Simulation summary

## orthorhombic SbZn
MS2 results
volume: 23.7 A^3/atom
measured: volume 24.41 Å³/atom (diffraction)

## BaO5Y2Zn in Pnma, orthorhombic
RPBE results
volume: 14.6 A^3/atom
measured: volume 13.81 Å³/atom (diffraction)

## Sr2SnS3F2 in Pnma
r2SCANh results
volume: 21.0 A^3/atom
measured: volume 20.79 Å³/atom (diffraction)

## SrSn2Se4 in Fdd2
optB88-vdW results
volume: 30.3 A^3/atom
measured: volume 28.99 Å³/atom (293 K, diffraction)

## GeO4Zr in I4_1/a, tetragonal
SCAN results
volume: 10.5 A^3/atom
measured: volume 10.41 Å³/atom (diffraction)

## AgCs2F4 in Cmce, orthorhombic
r2SCAN-L results
volume: 21.4 A^3/atom
measured: AgCs2F4 (I4/mmm): volume 21.27 Å³/atom (diffraction)

## CaI2 in P-3m1
B3LYP results
remark: it relaxed far from the starting structure
volume: 67.9 A^3/atom

## delta-H2Ti
optB88-vdW results
volume: 7.2 A^3/atom
measured: volume 7.25 Å³/atom (diffraction)

## D024 Pd3Ti
OFR2 results
volume: 14.5 A^3/atom
measured: Pd3Ti (Pm-3m): volume 13.94 Å³/atom (diffraction)

## rock-salt LaS in Fm-3m
r2SCAN+D4 results
volume: 25.3 A^3/atom
measured: volume 24.24 Å³/atom (diffraction)

## rhombohedral BiI3
rVV10 results
volume: 43.3 A^3/atom
measured: volume 42.23 Å³/atom (diffraction)

## Zr2Ga in I4/mcm
OFR2 results
volume: 20.1 A^3/atom
measured: volume 20.39 Å³/atom (diffraction)